Rb3O4F (I4/mmm) by SevenNet-l3i5 (machine-learned potential) → compression modulus 19 GPa
Ru4IrNiAl6 (P4mm), neutral vacant aluminum site (site 1 of 6), 48-atom supercell, referenced to the pure elements by DFT (PBEsol) → ΔEf 4.34 eV
SnZrNb2S8 (P3m1), copper on the tin site, 1 out of 4 by rVV10 → density of states within about 0.4 eV of the Fermi energy 0.455 states/eV per atom
wolframite-type magnesium molybdate by DFT-LDA → mean high-frequency relative permittivity 4.709, directionally averaged long-wavelength refractive index 2.170 [expt.: MgMoO4 (C2/m): refractive index 1.84 (powder, at 589 nm, greatest principal value, grain immersion in white light)]
Cu8Ge (I4/mmm) by DFT (r2SCAN) → unit cell dimension a 7.610 Å, lattice constant c 3.679 Å, D_calc 9.056 g cm⁻³, average nearest-neighbor distance ⟨dNN⟩ 2.519 Å, minimum distance between any two atoms 2.505 Å
2H-BaNiO3 (P63/mmc), Nb substituting for Ni, 1 in 6 by DFT (r2SCAN) (remark: doubtful) → substitutional energy -5.47 eV
Pb2SeTe (Pmmn), (100) surface, 8.8 Å film by hybrid DFT (HSE06) → average nearest-neighbor distance ⟨dNN⟩ 2.904 Å, separation of the film's two opposite outermost atomic planes 6.985 Å, minimum distance between any two atoms 2.841 Å
Ge3Si3N8 (P3), neutral lithium at an interstitial site, cell size N_atoms = 28 by DFT (r2SCAN) → maximum host-atom displacement 0.180 Å